According to DFT-PBE, VTaC2 [P-6] (+2.4% biaxial strain in the (11-20) plane, other dimensions held) has a calculated band gap of 0.00 eV.
At the DFT-r2SCAN level, MoTa2C3 [C2/m] shows a shortest distance from Ta to its first shell of neighbours of 2.184 Å and a longest distance from Ta to its first shell of neighbours of 2.262 Å.
At the DFT-PBE level, Al2CuCo [Cmme] (biaxially strained by -1.5% in the (001) plane) shows a longest distance from Co to its first shell of neighbours of 3.056 Å.
At the DFT (LDA) level, RuCoSi4 [P4/mmm] (at 8 GPa) shows a density of states within about 0.2 eV of the Fermi level of 0.376 states/eV per atom.
According to PET-MAD-S 1.6 (machine-learned potential), PbZn3Se2Te2 [R3m] has an energy of formation of -0.45 eV/atom.
According to DFT-PBEsol, 4H-Cu [P63/mmc] (remark: doubtful) has a density of states within about 0.2 eV of the Fermi level of 0.309 states/eV per atom.
At the HSE06@PBE level, SnY2SrO6 [R32] shows a calculated smallest direct gap of 2.954 eV.
According to vdW-DF2, ordered In0.625Al0.375N [C2/m] (C2/m ordering, 58% unlike pairs) (remark: doubtful: it includes the strain energy of another functional's geometry) has an energy of formation of -0.18 eV/atom.
According to PET-MAD-S 1.6 (machine-learned potential), TaGe2 [P6222] (-1.5% biaxial strain in the (10-10) plane) has a volume of 15.6 Å³/atom. In the lab, unstrained TaGe2 (P6222) shows a volume of 15.79 Å³/atom (diffraction).
At the HSE06@PBE level, SnHfSr2O6 [C2/m] (pressure: 1.5 GPa) shows a calculated band gap of 5.66 eV.
At the SevenNet-0+D3(BJ) (machine-learned potential) level, InGaSeTe [R3m] (-3% biaxial strain in the (0001) plane, other dimensions held) shows a lowest optical phonon at the zone centre (negative if imaginary) of 27.68 cm⁻¹.
According to PBE+U, NiNa2Si2O6 [Fdd2] has a lattice constant a of 7.174 Å, a lattice constant b of 22.19 Å and a lattice constant c of 7.310 Å.
According to PET-OMat-S (machine-learned potential), ZnCd2MgTe4 [I-4] (biaxially strained by +1% in the (001) plane) has an energy relative to the unstrained cell of 0.824 meV/atom and a mean in-plane stress, positive in tension of 0.394 GPa.
At the DFT-PBE level, ordered Ge0.25Si0.75 [P-4m2] shows a lattice constant a of 3.913 Å, a lattice constant c of 5.532 Å, a density of 3.076 g/cm³ and a mean distance to the nearest neighbour of 2.386 Å.
According to DFT-r2SCAN, PbSrCl4 [R-3m] (+1.5% axial strain in the [11-20] direction) has a calculated smallest direct gap of 4.645 eV.
At the PBE+U level, cubic perovskite KNiF3 [Pm-3m] (+2.4% uniaxial strain along [110]) (remark: doubtful) shows a mean electron mass of 2.31 m_e.
At the DFT-r2SCAN level, Co2Rb2Cs4O5 [C2/m] shows a net moment of 0.00 μB/atom.
According to DFT-PBEsol, CdHg2S3 [Cm] (-1% biaxial strain in the (100) plane) has a volume of 25.0 Å³/atom.
According to SevenNet-l3i5 (machine-learned potential), TlPO3 [P-42_1c] (+0.5% axial strain in the [001] direction) has a volume of 17.5 Å³/atom.
According to rVV10, a sheet of HfVSe2Te2 has a net moment of 0.23 μB/atom.
According to PBE+D3(BJ), Ba3Ge2 [P4_32_12] has a shear modulus (Hill average) of 16.16 GPa, a Young's modulus (Hill average) of 41.10 GPa, an elastic constant C11 of 49.63 GPa, an elastic constant C12 of 16.41 GPa and an elastic constant C13 of 20.15 GPa.
At the DFT-r2SCAN level, Al2AsN [Cm] shows a shortest distance from N to its first shell of neighbours of 1.886 Å and a longest distance from N to its first shell of neighbours of 2.058 Å.
According to DFT-PBEsol, TiSiO4 [Cmmm] (lattice parameters set to GeSiO4 values) (remark: doubtful) has a mean electronic relative permittivity of 5.606 and a long-wavelength refractive index (mean over directions) of 2.368.
At the DFT-PBEsol level, Hf3SiNb2N6 [P-3m1] (+0.5% axial strain in the [11-20] direction) shows a density of states within about 0.4 eV of the Fermi level of 0.334 states/eV per atom, an energy relative to the unstrained cell of 0.212 meV/atom and a uniaxial stress, positive in tension of 1.339 GPa.
At the MACE-MPA-0 (machine-learned potential) level, PtZnO3 [Cmcm] (pressure: 4 GPa) shows a volume of 10.3 Å³/atom.
At the HSE06@PBE level, PbSi2N4 [Cc] (lattice parameters set to GeSi2N4 values) shows a calculated smallest direct gap of 3.085 eV.
At the SevenNet-0 (machine-learned potential) level, Pb2BiVO6 [P4/mmm] (remark: not the ground state) shows a volume of 14.6 Å³/atom. As measured, Pb2BiVO6 (Pc) has a volume of 16.36 Å³/atom (diffraction).
According to DFT-PBE, Al4PbBaTe8 [P422] (biaxially strained by -1.5% in the (001) plane) has a lattice constant a of 8.338 Å, a lattice constant c of 6.795 Å, a density of 5.179 g/cm³, a mean distance to the nearest neighbour of 2.777 Å, a shortest distance from Al to its first shell of neighbours of 2.652 Å and a longest distance from Al to its first shell of neighbours of 2.661 Å.
According to DFT-PBEsol, BiInAu4 [R3] has an energy of formation of -0.08 eV/atom.
According to revPBE+D3(BJ), GaIn3Se3S [P3m1] has a mean electron mass of 0.10 m_e.
According to DFT-PBEsol, 2H-SiC [P6_3mc] has a volume of 10.4 Å³/atom. Measurements on it find a volume of 10.34 Å³/atom (diffraction).
At the AM05 level, ordered Zn0.25Cd0.75S [Cm] shows a calculated smallest direct gap of 1.338 eV.